Crystal	Space group	Case	Theory	Remark	Cell volume per atom [Å³ per atom]	expt.
double perovskite ReBa2LiO6	Fm-3m	-	r2SCAN	-	13	-
SnHfS4	P3m1	+3% uniaxial strain along [1-100]	rVV10	-	24	-
Co4Ir2Ni3	C2/m	-	HSE06	doubtful: the cell isn't fully relaxed	13	-
L12 PtFe3	-	-	TM	-	13	volume 14.49 Å³/atom (diffraction)
Ga2SbS	C2/m	-	PET-OMAD-S (machine-learned potential)	-	20	-
Sc2VPO8	I-4m2	-	PET-MAD-S 1.6 (machine-learned potential)	-	11	-
TiBaN2	I-42d	-	optB88-vdW	-	17	-
silicon (Si)	Ia-3	-0.5% biaxial strain in the (111) plane	HSE06	-	18	unstrained Si (Ia-3): volume 18.26 Å³/atom (diffraction)
NiCuP2	P-3m1	-	HSE06	-	13	-
AlAg2Na2	Immm	-	HSE12s	-	24	-
Si3Ge7	R3m	+2% biaxial strain in the (0001) plane	HSE06	-	23	-
CdAu2SiS4	I-42m	-	r2SCAN	-	22	-
K4SeS3	P3m1	-	r2SCAN+D3(BJ)	-	30	-
Zn2NaK3Se4	Cm	-	r2SCAN+rVV10+SOC	-	27	-
MgNi2AuN	P4/mmm	-	PBEsol	-	12	-
In3AuAs2Te2	P-4m2	-	PBEsol	-	30	-